DFT results

DFT-r2SCAN run on LuPaO₄ (space group I4₁/amd) finished: volume = 12.5 Å³/atom
DFT-r2SCAN run on CsBi2F7 (space group Immm) finished: volume = 19.6 Å³/atom
DFT-r2SCAN run on MgRh₂Ge (space group Pnma) finished: volume = 15.0 Å³/atom
DFT-r2SCAN run on B20 PtGa finished: volume = 14.9 Å³/atom
r2SCAN+rVV10 run on Nb₃Au₂ (space group I4/mmm) finished: volume = 17.5 Å³/atom; vs measured: volume 17.34 Å³/atom (diffraction)
r2SCAN+rVV10 run on TiVRe2 (space group Fm-3m) finished: volume = 14.2 Å³/atom
DFT-r2SCAN run on W₄MoC₅ (space group Amm2) finished: volume = 10.4 Å³/atom
DFT-r2SCAN run on InTaS₂ (space group R-3m) finished: volume = 21.6 Å³/atom
DFT-r2SCAN run on W₂BS₂ (space group P6₃/mmc) finished: volume = 15.9 Å³/atom
r2SCAN+rVV10 run on BeCN₂ (space group Pbcm) finished: volume = 8.8 Å³/atom
r2SCAN+rVV10 run on aluminum antimonate (space group I4₁md) finished: volume = 10.2 Å³/atom
DFT-r2SCAN run on aluminum orthoborate (space group P2₁/c) finished: volume = 7.7 Å³/atom; vs measured: AlBO3 (R-3c): volume 7.91 Å³/atom (diffraction)
optB86b-vdW run on NaAs₄O₆Cl (space group P6/mmm) finished: volume = 17.2 Å³/atom
DFT-PBE run on CsSn2 (space group P-3m1) finished: volume = 43.4 Å³/atom
r2SCAN+rVV10 run on YAgS₂ (space group I4₁md) finished: volume = 21.6 Å³/atom
DFT-r2SCAN run on LiLuO₂ (space group R-3m) finished: volume = 11.6 Å³/atom